ZrSe2 (P-6m2), nanosheet, 5-layer-thick film by DFT (LDA) => conduction band minimum below the vacuum level 5.88 eV; vs experiment: ZrSe2 (P-3m1): electron affinity 5.02 eV ((001) face, photoemission threshold minus known band gap)
InNiY (P31m), Y-site Sc (Sc(Y)), 1 in every 9 substituted by PET-MAD-S 1.6 (machine-learned potential) => substitution energy 0.22 eV
SnSi7 (P21/m), neutral Si vacancy (site 6 of 7), 32-atom cell, Si-rich by TM (remark: doubtful: it includes the strain energy of another functional's geometry) => formation energy 2.52 eV
Zn5Cu6Ge(001) surface (P2/m), 12.7 Å thin film by DFT-PBEsol => surface energy 1.25 J m⁻²
CdC2O4 (P21/c), Ge substituting for C, 1 in 8 by PBEsol+D3(BJ) (remark: doubtful: it includes the strain energy of another functional's geometry) => substitution energy 1.05 eV
Ru2CuAl3 (Cmmm), (010) surface, 12.5 Å film by DFT-HSE06 => workfunction 4.79 eV
SnCo2Mn (P4/mmm) by DFT-r2SCAN => electronic density of states near the Fermi level (within about 0.4 eV) 0.683 states/eV per atom, spin polarization near the Fermi level -6.47 %, maximum spin magnetic moment on a single atom 3.415 μ_B; vs experiment: SnCo2Mn (L2_1, Fm-3m): ordered moment 3.6 μB (for Mn)
AgScCs2F6(110) surface (Fm-3m), 6.3 Å thin film by DFT-r2SCAN => surface energy 0.36 J m⁻²